| crystal | symmetry | case | theory | remark | result | expt. |
|---|---|---|---|---|---|---|
| barium manganese germanide (BaMn<sub>2</sub>Ge<sub>2</sub>) | I4/mmm | Y-on-Ba substitution (YBa), sublattice concentration 1/5 | DFT-PBEsol | - | density of states within about 0.4 eV of the Fermi level 0.677 states/eV per atom; spin polarisation near the Fermi level -34.18 %; net spin moment of the cell 20.68 μB; largest spin moment on one atom 2.324 μB | - |
| α-cristobalite germanium(IV) oxide | P4<sub>1</sub>2<sub>1</sub>2 | Na-on-Ge substitution (NaGe), sublattice concentration 1/8 | DFT-PBEsol | - | net spin moment of the cell 1 μB; largest spin moment on one atom 0.417 μB | - |
| Pt2Cu3Al2 | R3m | (11-20) surface, 6.9 Å film | DFT-r2SCAN | - | surface energy 1.6 J/m2 | - |
| Ra2AsI | R-3m | - | DFT (LDA) | - | mean electron mass 0.16 m_e | - |
| Ba2CdAsBi | Cmc21 | (100) surface, 7.1 Å film | TASK | - | ionization energy 3.2 eV | - |
| Ta<sub>15</sub>GeCo<sub>8</sub> | Imm2 | - | SCAN+rVV10 | doubtful: the average over energy may be far from the value at the Fermi level itself, and can even change the other way | density of states within about 0.4 eV of the Fermi level 0.870 states/eV per atom | - |
| Ga2GeBi | I-42d | - | r2SCAN+SOC | - | density of states within about 0.2 eV of the Fermi level 0.452 states/eV per atom | - |
| MoRh4 | I4/m | (110) surface, 4.3 Å film | rev-vdW-DF2 | - | work function 4.8 eV | - |
| (001)-oriented intermetallic La<sub>3</sub>Ru<sub>2</sub>Cu<sub>4</sub> surface | C2/m | t<sub>film</sub> = 8.0 Å | DFT-r2SCAN | - | surface energy 1.0 J/m2 | - |
| (010)-oriented GaInB<sub>2</sub>As<sub>4</sub> surface | P1 | t<sub>film</sub> = 9.2 Å | DFT-HSE06 | - | computed band gap 1.1 eV | - |
| ZrTi2PtSi4 | Pm | - | DFT-PBEsol | - | density of states within about 0.4 eV of the Fermi level 0.584 states/eV per atom | - |
| intermetallic Hf<sub>6</sub>RuAl<sub>2</sub> | P-62m | neutral Ru antisite on the Hf site (RuHf) (13-fold site), relative to the pure elements, supercell of 27 atoms | DFT (LDA) | doubtful: it includes the strain energy of another functional's geometry | defect formation energy 0.8 eV | - |
| Mg3CdZn2Se6 | Cm | neutral Cd-on-Zn antisite (site 2 of 2), 36-atom cell, from the pure elements | r2SCAN+D3(BJ)-ATM | - | defect formation energy 0.1 eV | - |
| V2TiO5 | Cmcm | (001) surface, 14.6 Å film | PET-OMat-S (machine-learned potential) | - | surface energy 1.1 J/m2 | - |
| intermetallic La<sub>2</sub>RuNi<sub>3</sub> | R-3m | Ca-on-La substitution (CaLa), sublattice concentration 1/8 | vdW-DF-cx | - | density of states within about 0.4 eV of the Fermi level 0.873 states/eV per atom | - |
| alpha-MoO3 | Pnma | - | rev-vdW-DF2 | - | computed widest gap near the Fermi level 1.981 eV; computed gap between filled and empty levels 1.981 eV | band gap = 3.0 eV (orthorhombic layered) |